DFT-PBEsol gives BaIrAlO6 (P-31c) a theoretical band gap Eg of 0.0 eV.

PBEsol+DMFT predicts that CoSe (P4₂/mmc, #131) has a theoretical band gap Eg of 0.0 eV.

DFT (LDA) predicts that CuPtFe (Imm2, #44) (ferromagnetic alignment) has a theoretical band gap Eg of 0.0 eV.

DD-r²SCANH predicts that Na2AlBO4 (I-4) has a theoretical band gap Eg of 8.7 eV.

DFT-r2SCAN gives BaAu2SiS3Se (P1) (P1 order with 40% unlike pairs) a theoretical band gap Eg of 1.3 eV.

DFT-r2SCAN gives Pt₇Mn (Cmmm, #65) a theoretical band gap Eg of 0.0 eV.

OFR2 gives CoAg2Ni6Cu6 (Fmm2) (at 2 GPa) a theoretical band gap Eg of 0.0 eV.

vdW-DF-C09 gives SnAg₄Te₄ (I4̄2m, #121) a theoretical band gap Eg of 0.0 eV.

DFT-PBEsol gives Pt₂Ni₆La₄SiGe₇ (I4̄2m, #121) a theoretical band gap Eg of 0.0 eV.

evGW0@r²SCAN predicts that AgCuAl₂O₄ (P6̄m2, #187) has a theoretical band gap Eg of 2.3 eV.

HSEsol predicts that Mg4Nb2O9 (P-3c1) has a theoretical band gap Eg of 5.3 eV.

HSEsol predicts that Ga₄Co₅Mn (P4/mmm, #123) has a theoretical band gap Eg of 0.0 eV.

WC predicts that AlFe₂Ti (P4/mmm, #123) has a theoretical band gap Eg of 0.0 eV.

DFT-HSE06 predicts that ScTe (P6₃/mmc, #194) (ε_biax = +2% in the (0001) plane, all other strains zero) has a theoretical band gap Eg of 0.0 eV.

DFT-HSE06 gives In3As2Sb (P-3m1) (+2.4% uniaxial strain along [0001], other dimensions held) a theoretical band gap Eg of 0.0 eV.

DFT-HSE06 predicts that CuYSrS₂Se (Cmcm, #63) has a theoretical band gap Eg of 2.1 eV.

DFT-PBEsol gives SnZrS₂Se₂ (P3m1, #156) (ε_biax = +2.4% in the (0001) plane, all other strains zero) a theoretical band gap Eg of 0.6 eV.

DFT-HSE06 predicts that CuLuSSe (C2/m, #12) has a theoretical band gap Eg of 2.3 eV.

PBE0 gives B₇N₃P₃As (Imm2, #44) a theoretical band gap Eg of 1.9 eV.

DFT (LDA) gives NbC (P6₃/mmc, #194) a theoretical band gap Eg of 0.0 eV. Measurements on NbC (NaCl type, Fm-3m) find a band gap of 0 eV (a metal, no gap).

DFT-r2SCAN gives perovskite NiLaO₃ (R3̄c, #167) (+1.2% [11̄00] uniaxial strain) a theoretical band gap Eg of 0.0 eV. When unstrained NiLaO3 (R-3c) is measured, the band gap is 0 eV (a metal, no gap).

HSE12s gives MnFe2CoNi (Fmm2) a theoretical band gap Eg of 0.0 eV.

BLYP predicts that Zn₅MgSe₂Te₄ (P3m1, #156) (under biaxial strain of +2.4% in the (0001) plane) has a theoretical band gap Eg of 0.8 eV.

DFT-HSE06 predicts that TlCdZnAgS₄ (C2, #5) has a theoretical band gap Eg of 1.4 eV.